Compound, Symmetry, System, Theory, Remark, Computed band gap [eV], measured
Hf2TiN, Immm, "(010) surface, 8.1 Å film", HSE06, -, 0.00, -
Mg4Ag2InGaS8, Amm2, -, HSE06, -, 3.10, -
Pb2SeTe, P2/m, -, HSE06, -, 0.83, "PbSe0.5Te0.5 (alloy, Fm-3m): band gap = 0.3 eV (300 K, optical gap)"
OsTe2, Pnnm, "(100) surface, 15.8 Å film", HSE06, -, 0.00, -
hexagonal titanium copper germanide (Ti3Cu4Ge2), "P-62m, hexagonal", "(10-10) slab, 21.2 Å film", HSE06, -, 0.00, -
tetragonal OsO2Cl2, "I4/mmm, tetragonal", "free-standing 2D crystal, 3 layers", r2SCAN+D3(BJ)-ATM, -, 0.00, -
SbP5, P21/m, "(001) surface, 16.3 Å film", GGA-PBEsol, -, 0.00, -
lead telluride (Pb8Te), -, "slab cut parallel to the (001) plane, about 10 Å thick", SG4, -, 0.00, -
BaLa3 intermetallic, -, "slab cut parallel to the (11-20) plane, about 11 Å thick, with Sr for the outermost Ba", HSE06, -, 0.00, -
cubic Mg6Si2N (111), "Fm-3m, cubic", 14.6 Å film, LDA, -, 0.00, -
Mo2SSe2Te, Cm, -, HSE06+D3, -, 1.43, -
copper gallium telluride (CuGa2Te4), -, "slab cut parallel to the (101) plane, about 10 Å thick (on the ordered crystal's own axes)", LDA, -, 0.00, -
tetragonal RuNi2Al3 intermetallic, "P4/mmm, tetragonal", -, GGA-PBEsol, -, 0.00, -
trigonal RhCo3Pt2 intermetallic, "P-3m1, trigonal", -, GGA-PBEsol, -, 0.00, -
hexagonal MgScGa intermetallic, "P-62m, hexagonal", "(10-10) slab, 18.1 Å film", HSE06, -, 0.00, -
monoclinic ordered Mo0.75W0.25Pt2, "C2/m, monoclinic", -, GGA-PBEsol, -, 0.00, -
AuIn8Bi2 intermetallic, -, "slab cut parallel to the (100) plane, about 8 Å thick (on the ordered crystal's own axes), with Ga for the outermost In", HSE06, -, 0.00, -
triclinic ordered BaSe0.5S1.5, "P1, triclinic", -, TASK, -, 1.67, -
orthorhombic triiron boride (010), "Pnma, orthorhombic", 9.8 Å film, HSE12s, -, 0.00, -
trigonal V2W7 intermetallic, "P-3m1, trigonal", "(10-10) slab, 15.2 Å film", r²SCAN, -, 0.00, -
cubic Zr4As3N, "Pm-3m, cubic", -, r²SCAN, -, 0.00, -
tetragonal Na10AsPO8Te2, "P-4m2, tetragonal", -, HISS, -, 3.83, -
monoclinic calcium lanthanum nitride (Ca5LaN4), "C2/m, monoclinic", -, vdW-DF3-opt1, -, 0.00, -
monoclinic CaFeO2Cl (100), "C2/m, monoclinic", 4.7 Å film, HSE06, not the ground state; doubtful, 1.35, -
rhombohedral Ru2PtNiAl4 intermetallic, "R-3m, rhombohedral", "(11-20) slab, 8.4 Å film", HSE06, -, 0.00, -
rhombohedral ordered In0.5Ga0.5O (11-20), "R-3m, rhombohedral", 4.5 Å film, r2SCAN+D3(BJ)-ATM, -, 0.00, -
tetragonal barium ruthenium rhodium phosphide (BaRuRhP2), "I-4m2, tetragonal", "(100) slab, 7.9 Å film", TASK, -, 0.00, -
monoclinic Ba2Ca3Ag2 intermetallic, "C2/m, monoclinic", "(001) slab, 8.8 Å film", mBEEF, -, 0.00, -
orthorhombic ordered AlP0.4As0.2Sb0.4, "Imm2, orthorhombic", -, GGA-PBEsol, -, 0.63, -
Heusler YAg2In (110), -, 9.7 Å film, MS-PBEl, -, 0.00, -
rhombohedral Ge6SnSe8, "R-3, rhombohedral", "free-standing 2D crystal, 1 layer", LDA, -, 0.67, -
orthorhombic ZrAsS (100), "Immm, orthorhombic", 3.6 Å film, r2SCAN+SOC, -, 0.00, -